{"compound": "tetragonal Fe₃Co₂ intermetallic", "space_group": "I4/mmm", "method": "MEAM (force field)", "V/N [Å^3/atom]": 11.5}
{"compound": "Pt3PdNi4", "space_group": "Pmm2", "method": "r2SCAN", "remark": "doubtful", "V/N [Å^3/atom]": 13.1}
{"compound": "orthorhombic Ag₂CuAl₆ intermetallic", "space_group": "Immm", "method": "r²SCAN+rVV10", "V/N [Å^3/atom]": 17.4}
{"compound": "cubic YbPt intermetallic", "space_group": "Pm3̄m", "method": "PET-OMat-S (machine-learned potential)", "V/N [Å^3/atom]": 20.2, "experimental value": "YbPt (Pnma): volume 20.63 Å³/atom (diffraction)"}
{"compound": "Au3AgSn3", "space_group": "Cm", "system": "-1% biaxial strain in the (100) plane", "method": "r2SCAN", "V/N [Å^3/atom]": 22.0}
{"compound": "rhombohedral Co₅In₂Ni intermetallic", "space_group": "R3m", "method": "PET-OMat-S (machine-learned potential)", "V/N [Å^3/atom]": 13.8}
{"compound": "KLiTlSb", "space_group": "R3m", "method": "LDA", "V/N [Å^3/atom]": 29.4}
{"compound": "Ta5WCr4", "space_group": "P4/mmm", "method": "MACE-MPA-0 (machine-learned potential)", "V/N [Å^3/atom]": 15.4}
{"compound": "tetragonal AuAg₈ intermetallic", "space_group": "I4/mmm", "system": "biaxially strained by +1.5% in the (001) plane", "method": "PET-MAD-S 1.6 (machine-learned potential)", "V/N [Å^3/atom]": 17.6}
{"compound": "Li2LaRuO6", "space_group": "Fm-3m", "method": "BEEF-vdW", "V/N [Å^3/atom]": 15.2}
{"compound": "Cu3NbSe4", "space_group": "I-42m", "method": "r2SCAN", "V/N [Å^3/atom]": 21.8}
{"compound": "monoclinic magnesium vanadium oxide MgV₅O₁₂", "space_group": "C2", "system": "ε_[100] = -2%, uniaxial", "method": "PBEsol", "V/N [Å^3/atom]": 13.1}
{"compound": "In3AlAs2Sb2", "space_group": "P-4m2", "system": "+3.6% uniaxial strain along [100]", "method": "MACE-MPA-0+D3(BJ) (machine-learned potential)", "V/N [Å^3/atom]": 30.1}
{"compound": "ScPt5Pb2", "space_group": "I4/mmm", "method": "PET-OMAD-S (machine-learned potential)", "V/N [Å^3/atom]": 19.7}
{"compound": "rhombohedral sodium tin arsenide NaSn₂As₂", "space_group": "R3̄m", "method": "PBEsol", "V/N [Å^3/atom]": 25.5, "experimental value": "volume 25.55 Å³/atom (diffraction)"}
{"compound": "orthorhombic silver selenide Ag₂Se", "space_group": "Cmcm", "method": "SevenNet-l3i5 (machine-learned potential)", "remark": "doubtful: it relaxed to a cell whose proportions differ from the given one's by over 8%", "V/N [Å^3/atom]": 25.1, "experimental value": "Ag2Se (P212121): volume 19.86 Å³/atom (290 K, diffraction)"}
{"compound": "orthorhombic ordered Mg₀.₂₅Cd₀.₇₅S₀.₇₅Se₀.₂₅", "space_group": "Pmmm", "system": "biaxially strained by +0.75% in the (100) plane", "method": "HSE06", "V/N [Å^3/atom]": 20.6}
{"compound": "monoclinic Ag₂Te₂Se", "space_group": "C2/m", "method": "r2SCAN", "V/N [Å^3/atom]": 26.3}
{"compound": "hexagonal molybdenum indium carbide Mo₃InC₂", "space_group": "P6₃/mmc", "method": "PET-OMat-S (machine-learned potential)", "V/N [Å^3/atom]": 13.3}
{"compound": "tetragonal ordered ScHf₀.₅Zr₁.₅Zn₃", "space_group": "I4mm", "method": "PBEsol", "V/N [Å^3/atom]": 17.7}
{"compound": "rock-salt RaO", "method": "PBEsol", "V/N [Å^3/atom]": 22.8}
{"compound": "rhombohedral Na₂Hg₂CaBi₂ intermetallic", "space_group": "R3̄m", "method": "vdW-DF-C09", "V/N [Å^3/atom]": 28.9}
{"compound": "ScHfAu4Si2", "space_group": "Amm2", "method": "SevenNet-l3i5 (machine-learned potential)", "V/N [Å^3/atom]": 17.8}
{"compound": "tetragonal Zr₅Cu₃ intermetallic", "space_group": "P4/mmm", "system": "biaxially strained by +1.5% in the (001) plane", "method": "r2SCAN", "V/N [Å^3/atom]": 19.0}
{"compound": "orthorhombic titanium selenide TiSe₃", "space_group": "Cmcm", "method": "GFN1-xTB (tight binding)", "V/N [Å^3/atom]": 18.6}
{"compound": "cubic potassium tantalum bromide K₂TaBr₆", "space_group": "Fm3̄m", "method": "PBEsol", "V/N [Å^3/atom]": 30.6}
{"compound": "cubic manganese nitride Mn₄N", "space_group": "Pm3̄m", "system": "ε_[111] = +1.6%, uniaxial", "method": "LDA", "V/N [Å^3/atom]": 9.7, "experimental value": "unstrained Mn4N (Pm-3m): volume 11.57 Å³/atom (diffraction)"}
{"compound": "orthorhombic Cu₃AsS₄", "method": "PBEsol", "V/N [Å^3/atom]": 17.8, "experimental value": "volume 18.46 Å³/atom (diffraction)"}
{"compound": "cubic In₂Ge₂O₇", "space_group": "Fd3̄m", "system": "biaxially strained by +1.5% in the (111) plane", "method": "r2SCAN", "V/N [Å^3/atom]": 10.7, "experimental value": "unstrained In2Ge2O7 (C2/m): volume 12.54 Å³/atom (diffraction)"}
{"compound": "tetragonal Y₄Pt₄GaSn intermetallic", "space_group": "P4/m", "method": "r2SCAN", "V/N [Å^3/atom]": 21.5}
{"compound": "InGa4P4Sb", "space_group": "Imm2", "system": "-1% biaxial strain in the (001) plane", "method": "HSE06", "V/N [Å^3/atom]": 22.5}
{"compound": "tetragonal TiNiCu₂ intermetallic", "space_group": "P4/nmm", "method": "EAM (force field)", "remark": "doubtful: it relaxed to a cell whose proportions differ from the given one's by over 8%", "V/N [Å^3/atom]": 13.3}